[optB88-vdW] SnGeS3 (P2_1/c, #14): average volume per atom = 25.0 Å³/atom [experiment: volume = 24.47 Å³/atom (diffraction)]
[r2SCAN-L] Bi2Hg3S2Cl8 (C2/m): heat of formation = -0.86 eV/atom
[HSE06] zinc telluride (ZnTe): average volume per atom = 29.1 Å³/atom [experiment: volume = 28.22 Å³/atom (diffraction)]
[PBEsol] vaesite (NiS2): heat of formation = -0.37 eV/atom [experiment: formation enthalpy = -131.38 kJ/mol (cubic, 298.15 K)]
[SCAN] chromium phosphide (CrP4) (C2/c, #15): m_spin(Cr) = 1.96 μB
[vdW-DF2] ferroelectric LiNbO3 (R3c): average volume per atom = 11.2 Å³/atom [experiment: volume = 10.62 Å³/atom (diffraction)]
[vdW-DF3-opt2] sodium β-alumina (NaAl11O17): heat of formation = -3.16 eV/atom
[HSE06+D3] alpha-NbO2 (I4_1/a, #88): average volume per atom = 11.4 Å³/atom [experiment: volume = 11.59 Å³/atom (diffraction)]